Simulation summary

- BiInNi2 in Pmn21, #31, +3.6% strain applied along the [010] axis: GGA-PBE volume 18.2 Å3/atom
- 4H-ZnS in P63mc, #186: GGA-PBEsol lowest q = 0 optical phonon frequency ν_opt (minus sign if imaginary) 56.83 1/cm, mean electronic dielectric constant ε_∞ 6.031, n_avg (long-wavelength limit, mean over directions) 2.456, optical anisotropy Δn (n_e − n_o) 0.012 [experimental value: ZnS (F-43m): refractive index = 2.37 (at 589 nm); ZnS (wurtzite, P63mc): size of the birefringence = 0.02; ZnS (zinc blende, F-43m): electronic permittivity = 5.1]
- TlAgKCsCl6 in P4/nmm, #129: PET-MAD-S 1.6 (machine-learned potential) formation energy from the elements -1.46 eV per atom
- W3NbSi8 in P2/m: r2SCAN meta-GGA formation energy from the elements -0.34 eV per atom
- SnGeSi4 in Cm, #8, +2.4% strain applied along the [100] axis: GFN1-xTB (tight binding) E(ε) − E(0) 5.015 meV/atom, stress along the uniaxial loading direction (positive for tension) 2.589 GPa
- InSc3N4 in P-43m, #215, +0.5% isotropic strain within the (111) plane: rev-vdW-DF2 (remark: doubtful) hole effective mass (harmonic mean over directions) 3.608 m_e
- MgTl3 in P63/mmc, #194, -3% strain applied along the [11-20] axis: GGA-PBE E(ε) − E(0) 2.064 meV/atom, stress along the uniaxial loading direction (positive for tension) -0.266 GPa
- Hf2ZrS6, sheet: rev-vdW-DF2 electron affinity 5.37 eV
- Mg2Si in Fm-3m: r2SCAN meta-GGA mass density 2.011 g/cc, nearest-neighbor distance averaged over all atoms 2.740 Å, unit cell dimension a 6.328 Å, average distance from the Si site to its 8 nearest neighbors 2.740 Å [experimental value: density = 1.94 g/cm³ (fluorite, 293 K), a = 6.351 Å (CaF2 type, 300 K)]
- Pb6PAs3 in R-3m, #166, +1% isotropic strain within the (0001) plane: rev-vdW-DF2 volume 34.7 Å3/atom
- Fe7Co in Cmmm: GGA-PBEsol unit cell dimension a 5.590 Å, lattice parameter b 7.916 Å, cell parameter along the c axis 3.956 Å, mass density 8.534 g/cc, nearest-neighbor distance averaged over all atoms 2.420 Å
- InBSb2 in P3m1, #156: GGA-PBEsol mass density 6.057 g/cc, nearest-neighbor distance averaged over all atoms 2.429 Å, unit cell dimension a 4.043 Å, cell parameter along the c axis 7.149 Å, average distance from the B site to its 4 nearest neighbors 2.390 Å
- Ti4HfN5 in I4/m, #87, -2.4% axial strain along [100] at fixed cross-section: GGA-PBE D(E) averaged from about 0.2 eV below to about 0.2 eV above E_F 0.412 states/eV per atom, E(ε) − E(0) 10.59 meV/atom, stress along the uniaxial loading direction (positive for tension) -14.53 GPa
- GaInAsP in Pm, #6: PET-OMat-S (machine-learned potential) configurational energy (Pmc21 ordering taken as zero) 13.34 meV/atom
- Al2CuAg2 in Immm, #71, -1% isotropic strain within the (001) plane: GGA-PBE maximum first-shell bond length around aluminum 2.951 Å, strain perpendicular to the (001) plane 0.768 %
- Sn2GeSe3 in P-3m1, -1.5% biaxial strain in the (10-10) plane: GGA-PBEsol volume 24.2 Å3/atom
- In2Pt10CS in Pmmm, #47, at 6 gigapascals: PET-MAD-S 1.6 (machine-learned potential) volume 14.9 Å3/atom
- MgO, -1.5% strain applied along the [110] axis: HSE06 hybrid DFT theoretical energy band gap 6.25 eV [experimental value: unstrained MgO (Fm-3m): band gap = 7.8 eV]
- Ga3PAs2 in Cm, #8, -1.2% strain applied along the [001] axis: SevenNet-l3i5 (machine-learned potential) E(ε) − E(0) 0.773 meV/atom, stress along the uniaxial loading direction (positive for tension) -0.899 GPa
- MoWN2 in P-3m1, #164, +3% isotropic strain within the (0001) plane: PET-OMat-S (machine-learned potential) volume 10.6 Å3/atom
- AlBP2 in Pmm2, #25: HSE06@PBE theoretical energy band gap 0.97 eV
- CsCu4As3 in P4/mmm: PET-OMat-S (machine-learned potential) lowest q = 0 optical phonon frequency ν_opt (minus sign if imaginary) 49.07 1/cm
- double perovskite InKCs2F6: CHGNet 0.3.0 (machine-learned potential) volume 21.0 Å3/atom
- NbScO4 in P-4m2, #115: GGA-PBE mass density 5.149 g/cc, nearest-neighbor distance averaged over all atoms 2.015 Å, unit cell dimension a 3.516 Å, cell parameter along the c axis 5.266 Å, average distance from the Sc site to its 4 nearest neighbors 2.056 Å
- MoSTe, freestanding sheet, uniaxial ε = -2% along the shortest lattice translation: GGA-PBE theoretical E_g^dir 1.480 eV
- SrCaHfIrO6 in I-4, +0.75% uniaxial strain along [100]: MACE-MPA-0 (machine-learned potential) volume 12.9 Å3/atom
- VWCrO6 in P-421m, #113: MACE-MPA-0 (machine-learned potential) lowest q = 0 optical phonon frequency ν_opt (minus sign if imaginary) 89.58 1/cm
- Ti8N5 in P-4m2: r²SCAN+rVV10 (remark: doubtful: it includes the strain energy of another functional's geometry) formation energy from the elements -1.67 eV per atom
- Sn3GeO8 in Immm, -0.75% uniaxial strain along [010]: PET-MAD-S 1.6 (machine-learned potential) E(ε) − E(0) 0.672 meV/atom, stress along the uniaxial loading direction (positive for tension) -2.591 GPa
- TaSe2, freestanding sheet: PET-OMat-S (machine-learned potential) lowest q = 0 optical phonon frequency ν_opt (minus sign if imaginary) 135.2 1/cm
- VMoN2 in Pmm2, #25: SevenNet-l3i5 (machine-learned potential) modulus of rigidity (Hill average) 132.9 GPa, E_VRH 353.1 GPa, Poisson's ratio from the Hill-averaged bulk and shear moduli 0.328, polycrystalline longitudinal sound velocity 8.239 km s⁻¹, transverse wave speed c_T in a polycrystalline solid 4.167 km s⁻¹, Debye temperature derived from elastic moduli 657.0 K
- SnHf2SiO8 in I-4m2, #119, +1% isotropic strain within the (001) plane: GGA-PBE theoretical E_g^dir 3.358 eV